Simulation summary

compound, space group, theory, result, lab value
cubic ZnTe, -, Boltzmann equation in r2SCAN, "relative coherence contribution to the lattice thermal conductivity at 300 K (BTE, r2SCAN) 1.00 %; highest-to-lowest directional ratio of lattice thermal conductivity κl at 300 K obtained by solving the BTE with r2SCAN force constants 1.00; smallest principal value of the lattice thermal conductivity tensor at 300 K from the Boltzmann transport equation with r²SCAN 19.12 W m⁻¹ K⁻¹; mean relative phonon linewidth at 300 K (BTE, r2SCAN) 1.00 %; average lattice thermal conductivity at 300 K from the Boltzmann transport equation with r2SCAN 19.12 W m⁻¹ K⁻¹; isotropically averaged lattice contribution to the thermal conductivity for a crystallite size of 20 nm at 300 K (DFT, r2SCAN) 3.13 W m⁻¹ K⁻¹", thermal conductivity = 18 W/(m K) (300 K)
MgSnSb2, I-42d, Boltzmann equation in r2SCAN+rVV10, "relative coherence contribution to the lattice thermal conductivity at 300 K (BTE, r2SCAN) 0.96 %; highest-to-lowest directional ratio of lattice thermal conductivity κl at 300 K obtained by solving the BTE with r2SCAN force constants 1.02; smallest principal value of the lattice thermal conductivity tensor at 300 K from the Boltzmann transport equation with r²SCAN 7.88 W m⁻¹ K⁻¹; mean relative phonon linewidth at 300 K (BTE, r2SCAN) 0.92 %; average lattice thermal conductivity at 300 K from the Boltzmann transport equation with r2SCAN 7.92 W m⁻¹ K⁻¹; mean phonon thermal conductivity κph at 300 K and 20 nm grain size calculated using r2SCAN with van der Waals corrections 1.43 W m⁻¹ K⁻¹", -
AgZn₂GaSe₄, #121, Boltzmann equation in r2SCAN, "relative coherence contribution to the lattice thermal conductivity at 300 K (BTE, r2SCAN) 3.87 %; ratio of the largest to the smallest principal lattice thermal conductivity at 300 K calculated with r2SCAN 1.06; lowest directional κL at 300 K (r2SCAN) 3.01 W m⁻¹ K⁻¹; mean phonon Γ/ω (r2SCAN, 300 K) 2.1 %; average lattice thermal conductivity at 300 K from the Boltzmann transport equation with r2SCAN 3.14 W m⁻¹ K⁻¹", -
La₂MgGeO₆, #148, Boltzmann equation in r2SCAN+rVV10, "relative coherence contribution to the lattice thermal conductivity at 300 K (BTE, r2SCAN) 11.17 %; highest-to-lowest directional ratio of lattice thermal conductivity κl at 300 K obtained by solving the BTE with r2SCAN force constants 1.35; smallest principal value of the lattice thermal conductivity tensor at 300 K from the Boltzmann transport equation with r²SCAN 3.04 W m⁻¹ K⁻¹; mean relative phonon linewidth at 300 K (BTE, r2SCAN) 2.67 %; average lattice thermal conductivity at 300 K from the Boltzmann transport equation with r2SCAN 3.39 W m⁻¹ K⁻¹", -
Lu₂Si₂O₇, #12, Boltzmann equation in r2SCAN, "relative coherence contribution to the lattice thermal conductivity at 300 K (BTE, r2SCAN) 2.43 %; highest-to-lowest directional ratio of lattice thermal conductivity κl at 300 K obtained by solving the BTE with r2SCAN force constants 1.59; smallest principal value of the lattice thermal conductivity tensor at 300 K from the Boltzmann transport equation with r²SCAN 7.07 W m⁻¹ K⁻¹; mean phonon Γ/ω (r2SCAN, 300 K) 1.6 %; average lattice thermal conductivity at 300 K from the Boltzmann transport equation with r2SCAN 9.22 W m⁻¹ K⁻¹", thermal conductivity = 4.4 W/(m K) (295 K)
In5As3Se3, Pmm2, Boltzmann equation in r2SCAN+rVV10, "relative coherence contribution to the lattice thermal conductivity at 300 K (BTE, r2SCAN) 2.92 %; mean relative phonon linewidth at 300 K (BTE, r2SCAN) 1.40 %; average lattice thermal conductivity at 300 K from the Boltzmann transport equation with r2SCAN 3.16 W m⁻¹ K⁻¹; mean phonon thermal conductivity κph at 300 K and 20 nm grain size calculated using r2SCAN with van der Waals corrections 1.31 W m⁻¹ K⁻¹", -
beta-Ge₃N₄, -, Boltzmann equation in r2SCAN, "relative coherence contribution to the lattice thermal conductivity at 300 K (BTE, r2SCAN) 0.30 %; highest-to-lowest directional ratio of lattice thermal conductivity κl at 300 K obtained by solving the BTE with r2SCAN force constants 2.72; smallest principal value of the lattice thermal conductivity tensor at 300 K from the Boltzmann transport equation with r²SCAN 38.39 W m⁻¹ K⁻¹; mean relative phonon linewidth at 300 K (BTE, r2SCAN) 0.22 %; average lattice thermal conductivity at 300 K from the Boltzmann transport equation with r2SCAN 60.35 W m⁻¹ K⁻¹; isotropically averaged lattice contribution to the thermal conductivity for a crystallite size of 20 nm at 300 K (DFT, r2SCAN) 13.52 W m⁻¹ K⁻¹", -
Ag₂ZnSnS₄, #121, Boltzmann equation in r2SCAN, "relative coherence contribution to the lattice thermal conductivity at 300 K (BTE, r2SCAN) 9.48 %; highest-to-lowest directional ratio of lattice thermal conductivity κl at 300 K obtained by solving the BTE with r2SCAN force constants 1.87; smallest principal value of the lattice thermal conductivity tensor at 300 K from the Boltzmann transport equation with r²SCAN 0.84 W m⁻¹ K⁻¹; mean relative phonon linewidth at 300 K (BTE, r2SCAN) 4.04 %; κl,avg at T = 300 K (r²SCAN) 1.33 W m⁻¹ K⁻¹", -
BeCdSn₂Sb₄, #121, Boltzmann equation in r2SCAN+rVV10, "relative coherence contribution to the lattice thermal conductivity at 300 K (BTE, r2SCAN) 0.52 %; mean relative phonon linewidth at 300 K (BTE, r2SCAN) 0.89 %", -
Ga₄SnSb₂Te, #121, Boltzmann equation in r2SCAN+rVV10, "relative coherence contribution to the lattice thermal conductivity at 300 K (BTE, r2SCAN) 1.00 %; highest-to-lowest directional ratio of lattice thermal conductivity κl at 300 K obtained by solving the BTE with r2SCAN force constants 1.12; smallest principal value of the lattice thermal conductivity tensor at 300 K from the Boltzmann transport equation with r²SCAN 13.34 W m⁻¹ K⁻¹; mean relative phonon linewidth at 300 K (BTE, r2SCAN) 0.70 %; average lattice thermal conductivity at 300 K from the Boltzmann transport equation with r2SCAN 14.38 W m⁻¹ K⁻¹; mean phonon thermal conductivity κph at 300 K and 20 nm grain size calculated using r2SCAN with van der Waals corrections 2.81 W m⁻¹ K⁻¹", -
Zn₂SnS₄, #121, Boltzmann equation in r2SCAN, "relative coherence contribution to the lattice thermal conductivity at 300 K (BTE, r2SCAN) 0.67 %; highest-to-lowest directional ratio of lattice thermal conductivity κl at 300 K obtained by solving the BTE with r2SCAN force constants 1.55; lowest directional κL at 300 K (r2SCAN) 8.50 W m⁻¹ K⁻¹; mean relative phonon linewidth at 300 K (BTE, r2SCAN) 1.16 %; average lattice thermal conductivity at 300 K from the Boltzmann transport equation with r2SCAN 10.00 W m⁻¹ K⁻¹", -
Ga₂SiTe, #122, Boltzmann equation in r2SCAN, "relative coherence contribution to the lattice thermal conductivity at 300 K (BTE, r2SCAN) 0.88 %; highest-to-lowest directional ratio of lattice thermal conductivity κl at 300 K obtained by solving the BTE with r2SCAN force constants 1.12; smallest principal value of the lattice thermal conductivity tensor at 300 K from the Boltzmann transport equation with r²SCAN 10.92 W m⁻¹ K⁻¹; mean relative phonon linewidth at 300 K (BTE, r2SCAN) 0.58 %; average lattice thermal conductivity at 300 K from the Boltzmann transport equation with r2SCAN 11.82 W m⁻¹ K⁻¹; isotropically averaged lattice contribution to the thermal conductivity for a crystallite size of 50 nm at 300 K (DFT, r2SCAN) 4 W m⁻¹ K⁻¹", -
Cu₂HfSe₃, #12, Boltzmann equation in r2SCAN, "relative coherence contribution to the lattice thermal conductivity at 300 K (BTE, r2SCAN) 11.11 %; highest-to-lowest directional ratio of lattice thermal conductivity κl at 300 K obtained by solving the BTE with r2SCAN force constants 2.12; smallest principal value of the lattice thermal conductivity tensor at 300 K from the Boltzmann transport equation with r²SCAN 0.82 W m⁻¹ K⁻¹; mean relative phonon linewidth at 300 K (BTE, r2SCAN) 5.51 %; κl,avg at T = 300 K (r²SCAN) 1.34 W m⁻¹ K⁻¹", -
Al2Ge2O7, C2/c, Boltzmann equation in r2SCAN, "relative coherence contribution to the lattice thermal conductivity at 300 K (BTE, r2SCAN) 5.00 %; highest-to-lowest directional ratio of lattice thermal conductivity κl at 300 K obtained by solving the BTE with r2SCAN force constants 1.07; smallest principal value of the lattice thermal conductivity tensor at 300 K from the Boltzmann transport equation with r²SCAN 11.63 W m⁻¹ K⁻¹; mean relative phonon linewidth at 300 K (BTE, r2SCAN) 1.30 %; average lattice thermal conductivity at 300 K from the Boltzmann transport equation with r2SCAN 12.09 W m⁻¹ K⁻¹", -
geikielite (MgTiO3), R-3, Boltzmann equation in r2SCAN+rVV10, "relative coherence contribution to the lattice thermal conductivity at 300 K (BTE, r2SCAN) 4.20 %; highest-to-lowest directional ratio of lattice thermal conductivity κl at 300 K obtained by solving the BTE with r2SCAN force constants 1.09; smallest principal value of the lattice thermal conductivity tensor at 300 K from the Boltzmann transport equation with r²SCAN 12.32 W m⁻¹ K⁻¹; mean relative phonon linewidth at 300 K (BTE, r2SCAN) 1.64 %; average lattice thermal conductivity at 300 K from the Boltzmann transport equation with r2SCAN 13.02 W m⁻¹ K⁻¹; mean phonon thermal conductivity κph at 300 K and 20 nm grain size calculated using r2SCAN with van der Waals corrections 5.07 W m⁻¹ K⁻¹", thermal conductivity = 7.53 W/(m K) (commercial dielectric ceramic grade)
Sc₆MoO₁₂, #148, Boltzmann equation in r2SCAN, "relative coherence contribution to the lattice thermal conductivity at 300 K (BTE, r2SCAN) 18.37 %; highest-to-lowest directional ratio of lattice thermal conductivity κl at 300 K obtained by solving the BTE with r2SCAN force constants 1.40; smallest principal value of the lattice thermal conductivity tensor at 300 K from the Boltzmann transport equation with r²SCAN 4.43 W m⁻¹ K⁻¹; mean relative phonon linewidth at 300 K (BTE, r2SCAN) 3.35 %; average lattice thermal conductivity at 300 K from the Boltzmann transport equation with r2SCAN 5.01 W m⁻¹ K⁻¹; isotropically averaged lattice contribution to the thermal conductivity for a crystallite size of 20 nm at 300 K (DFT, r2SCAN) 2.7 W m⁻¹ K⁻¹", -